First-principles data

formula  space group  system  method  remark  cell volume per atom [Å^3/atom]  observed
rhombohedral graphite (C)  -  uniaxial [112̄0] strain of -1.5%  vdW-DF2  -  9.2  unstrained C (R-3m): volume 8.74 Å³/atom (diffraction)
PbSe₂  Pnma, #62  -  MACE-MPA-0 (machine-learned potential)  doubtful: it relaxed to a cell whose proportions differ from the given one's by over 8%  30.5  -
B4 MgSe  -  uniaxial [112̄0] strain of -1.5%  PBEsol  -  26.0  -
H₃Se₂  P1, #1  -  r2SCAN+D3(BJ)  doubtful: two programs disagree under rev-vdW-DF2  17.0  -
CsPtF6  R-3m  -3% uniaxial strain along [1-100]  PBEsol  -  17.9  -
C16H4Br4N4  P-1  -  rVV10  -  13.3  -
C₂₈H₁₈N₆  P1̄, #2  -  HSE06+D3  -  9.9  volume 10.11 Å³/atom (273 K, diffraction)
ScInN2  P3m1  -  SevenNet-l3i5 (machine-learned potential)  -  15.0  -
HgCd₅S₄Te₂  P3m1, #156  -  BEEF-vdW  -  30.1  -
In₂B₂NAs₃  Amm2, #38  under an applied pressure of 3 GPa  PET-OMat-S (machine-learned potential)  -  17.4  -
2H-WTe₂  -  uniaxial [112̄0] strain of +0.75%  vdW-DF-C09  -  24.9  -
Ta₂CrCo  P4/mmm, #123  -  HISS  -  14.2  -
ordered SrHf₀.₅Ti₀.₅O₃  P4/mmm, #123  under an applied pressure of 7.5 GPa  r2SCAN+D3(BJ)-ATM  -  12.4  -
Ga₂STe₂  Imm2, #44  (100) in-plane biaxial strain of +1.5%  HSE06  -  30.2  -
TiNb₂Mo₄  R3m, #160  -  r2SCAN  -  16.9  -
In₆BP₂Sb₅  R3m, #160  -  r2SCAN  -  30.6  -
In2Cu3SnSb3  Cm  +1.5% uniaxial strain along [010]  PET-MAD-S 1.6 (machine-learned potential)  -  22.4  -
Ru₃RhAl₄  Cmmm, #65  -  r2SCAN  -  13.2  -
BeCuGaSe₃  Cc, #9  (001) in-plane biaxial strain of -1%  PBEsol  -  19.6  -
CuAl₄MnSe₈  R3m, #160  -  PBEsol  -  20.5  -
Ca₃In₂As₄  C2/m, #12  -  PET-OMat-S (machine-learned potential)  -  26.2  -
TaTiCo6  Pmm2  -1% biaxial strain in the (001) plane  r2SCAN  doubtful  11.9  -
CeOBiS₂  P4/nmm, #129  -  rev-vdW-DF2  -  21.5  -
C3H5ClN2O  P21/c  -  rVV10  -  10.3  volume 10.48 Å³/atom (173 K, diffraction)